Computed values

DFT (LDA) run on HfZrSnSe6, sheet, +3% biaxial strain in its plane finished: electron affinity = 5.67 eV
DFT-HSE06 run on In3AlP3As (space group P3m1, no. 156), using the Ga3AlP3As cell parameters finished: computed bandgap energy = 1.33 eV
DFT-PBE run on B2AlP2As (space group P3m1, no. 156) finished: computed Eg^dir = 1.488 eV
DFT-PBE run on TaNbC2 (space group P-6m2, no. 187), +3% strain along [11-20], no Poisson relaxation finished: average nearest-neighbor distance ⟨dNN⟩ = 2.173 Å, shortest bond length from Nb to its first coordination sphere = 2.174 Å, maximum first-shell bond length around niobium = 2.216 Å
rev-vdW-DF2 run on ZrPtSe4 (space group P2/m, no. 10), +1.12% shear deformation between [001] and [010] finished: energy difference ΔE with respect to the unstrained lattice = 0.264 meV atom⁻¹, shearing stress (τ) = 0.315 GPa
RPBE run on rhombohedral BiAlO3 (space group R3c, no. 161), -3% (0001) biaxial strain finished: orientationally averaged effective hole mass (harmonic average) = 1.786 m0
PBE+D3(BJ) run on Mg2ZnCl6 (space group C2/m), -1% biaxial strain in the (001) plane finished: computed bandgap energy = 4.72 eV
PBE+D3(BJ) run on VPt2Se4Te2 (space group P-3m1, no. 164), +2% (0001) biaxial strain finished: net magnetic moment μ = 0.17 Bohr magnetons per atom
CHGNet 0.3.0 (machine-learned potential) run on CdO (space group Fm-3m) finished: volume = 13.6 Å³ per atom [lab value: volume = 12.95 Å³/atom (diffraction)]
DFT-PBE run on Na2CoPb2 (space group I41/amd, no. 141) finished: a-axis length = 4.697 Å, unit-cell parameter c = 22.96 Å
DFT-PBE run on SnSi7 (space group Pm, no. 6), -0.5% (001) biaxial strain finished: energy difference ΔE with respect to the unstrained lattice = 0.492 meV atom⁻¹, mean in-plane stress (negative in compression) = -0.720 GPa
DFT-PBEsol run on lanthanum lutetium oxide (LaLuO3) (space group P3m1, no. 156) (remark: doubtful) finished: orientationally averaged effective hole mass (harmonic average) = 1.074 m0
DFT-PBEsol run on GeSi13 (space group Cm, no. 8), -3% (001) biaxial strain finished: volume = 19.4 Å³ per atom
DFT-PBEsol run on tungsten mononitride (WN) (space group P63mc, no. 186) finished: DOS within ~0.2 eV of EF = 0.666 states/eV per atom
DFT-PBEsol run on gold (Au) (space group Fm-3m, no. 225) finished: DOS within ~0.2 eV of EF = 0.284 states/eV per atom, mean Fermi velocity ⟨vF⟩ = 13.36 10⁵ m/s, Voigt–Reuss–Hill shear modulus = 23.87 GPa, Young's modulus (Voigt–Reuss–Hill average) = 68.50 GPa, c11 = 192.8 GPa, c12 = 166.1 GPa [lab value: shear modulus = 27 GPa (polycrystal, pure, annealed), Young's modulus = 80 GPa (fcc, 293 K), C11 = 192.3 GPa (fcc, 300 K), C12 = 162 GPa (cubic, single crystal, 298 K, adiabatic)]
HSE06@PBE run on boron phosphide (BP) (space group F-43m, no. 216), using the BAs cell parameters finished: computed Eg^dir = 4.127 eV [lab value: BP (F-43m): smallest direct gap = 4.25 eV (film, photo- and electroreflectance)]